Benchmark for melilite-type Sm2Be2GeO7

### Volume
| source | value | notes |
|---|---|---|
| r²SCAN | 11.38 Å³/atom | calculated |
| r2SCAN+rVV10 | 11.28 Å³/atom | calculated |
| measured | 11.47 Å³/atom | diffraction |